Q: What does GFN1-xTB (tight binding) give for Co3Ni5Si3Ge [Pm, monoclinic]?
A: The mean atomic volume is 11.4 A^3/atom.

Q: What does DFT-r2SCAN give for GaBPAs [P3m1, trigonal] (under biaxial strain of -1.6% in the (0001) plane)?
A: The mean atomic volume is 16.4 A^3/atom.

Q: What does DFT-PBE give for Si5CGe4 [I-4m2, tetragonal]?
A: The mean atomic volume is 19.2 A^3/atom.

Q: What does PET-OMat-S (machine-learned potential) give for HfZr2GeO8 [P-4m2, tetragonal]?
A: The mean atomic volume is 11.3 A^3/atom.

Q: What does DFT-r2SCAN give for tantalum nitride [P63/mmc, hexagonal]?
A: The mean atomic volume is 10.6 A^3/atom.
Experiment gives TaN (P63/mmc) a volume of 9.89 Å³/atom (diffraction).

Q: What does PET-OMAD-S+D3(BJ) (machine-learned potential) give for aluminum nitride [F-43m, cubic]?
A: The mean atomic volume is 10.3 A^3/atom.
Experimentally, AlN (P63mc) has a volume of 10.43 Å³/atom (diffraction).

Q: What does GFN1-xTB (tight binding) give for Ge2Si3 [C2/m]?
A: The mean atomic volume is 22.9 A^3/atom.

Q: What does DFT-PBEsol give for HfW2TiO8 [P2/m, monoclinic]?
A: The mean atomic volume is 11.3 A^3/atom.